First-principles data

Crystal; Symmetry; experimental value; Method; Volume per atom [A^3/atom]
strontium iron arsenide (SrFe2As2); I4/mmm; volume = 19.04 Å³/atom (diffraction); RPBE; 19.9
thallium cadmium iodide (Tl4CdI6); P4/mnc; volume = 37.12 Å³/atom (diffraction); r2SCAN+D3; 37.1
L21 Ru2MnSi; -; -; optB86b-vdW; 12.7
neodymium scandium oxide (NdScO3); Pnma; volume = 12.91 Å³/atom (diffraction); vdW-DF2; 13.8
D-type Er2S3; -; volume = 22.95 Å³/atom (diffraction); rVV10; 23.6
yellow-phase CsPbI3; -; volume = 44.51 Å³/atom (295 K, diffraction); SCAN; 45.9
Cs; Im-3m; volume = 110.45 Å³/atom (5 K, diffraction); optB86b-vdW; 105.0
chalcopyrite AgGaTe2; -; volume = 29.51 Å³/atom (diffraction); DFT-LDA; 28.8
ceria (CeO2); Fm-3m; volume = 13.18 Å³/atom (298 K, diffraction); revPBE; 13.8
chromium antimonide (CrSb2); Pnnm; volume = 22.59 Å³/atom (diffraction); DFT (r2SCAN); 23.4
α-WC; -; volume = 10.38 Å³/atom (diffraction); MACE-MPA-0 (a learned potential that was trained on PBE), at its own relaxed structure and not DFT's; 10.2
cesium silver fluoride (Cs2AgF4); Cmce; Cs2AgF4 (I4/mmm): volume = 21.27 Å³/atom (diffraction); hybrid DFT (HSE06); 22.2
KH; Fm-3m; volume = 23.15 Å³/atom (diffraction); DFT (PBE); 23.1
cubic Laves phase CeAl2; -; volume = 21.74 Å³/atom (diffraction); HSE06+D3; 20.8
AlB2-type ScB2; -; volume = 10.08 Å³/atom (diffraction); r2SCAN+D3; 9.9
L21 Ni2TaAl; -; -; r2SCANh; 13.0
half-Heusler TiNiSb; -; volume = 16.87 Å³/atom (diffraction); LAK; 18.0
nickel phosphide (Ni2P); P-62m; volume = 11.17 Å³/atom (diffraction); r2SCAN0; 10.7
CeIn3; Pm-3m; volume = 25.80 Å³/atom (diffraction); B3LYP; 28.0
nickelphosphide (Ni3P); -; volume = 10.98 Å³/atom (diffraction); DFT (PBEsol); 10.5
β-MnS; F-43m; volume = 21.95 Å³/atom (diffraction); rVV10; 20.5
Ce6Si4S17; P-1; volume = 23.41 Å³/atom (diffraction); DFT (r2SCAN); 23.8
monoclinic NiP2; C2/c; volume = 14.59 Å³/atom (diffraction); vdW-DF3-opt2; 14.6
terbium vanadium oxide (TbVO4); I41/amd; volume = 13.58 Å³/atom (diffraction); r2SCAN+D3; 13.3
Gd4GaSbS9; Aea2; volume = 22.16 Å³/atom (293 K, diffraction); r2SCAN0; 22.5
alpha-Li3N; -; volume = 11.36 Å³/atom (diffraction); DFT (r2SCAN); 11.0
potassium oxide (K2O2); Cmce; volume = 19.10 Å³/atom (diffraction); PET-MAD (a learned potential that was trained on r2SCAN), at its own relaxed structure and not DFT's; 18.7
C15 GdPt2; -; volume = 18.54 Å³/atom (diffraction); optB88-vdW; 19.2
indium selenide (In4Se3); Pnnm; -; BEEF-vdW; 30.6
γ-WO3; -; volume = 13.24 Å³/atom (diffraction); HSE06+D3; 13.1
Ca3Fe2Si3O12; Ia-3d; volume = 10.97 Å³/atom (293 K, diffraction); DFT (r2SCAN); 11.0
rock-salt BaSe; Fm-3m; volume = 35.94 Å³/atom (diffraction); revPBE; 38.0